Simulation summary

* ZrCrN2 (space group P-6m2): revPBE (remark: not the ground state) density of states within about 0.2 eV of the Fermi level 0.438 states/eV per atom, mean Fermi velocity 4.110 10⁵ m/s, spin polarisation near the Fermi level 20.11 %, largest spin moment on one atom 2.485 μB
* hexagonal CrNiAs (space group P6̄2m): DFT (LDA) density of states within about 0.2 eV of the Fermi level 0.939 states/eV per atom, spin polarisation near the Fermi level -16.30 %, largest spin moment on one atom 1.192 μB; vs experimental value: ordered moment = 1.25 μB (powder, for Cr, neutron diffraction)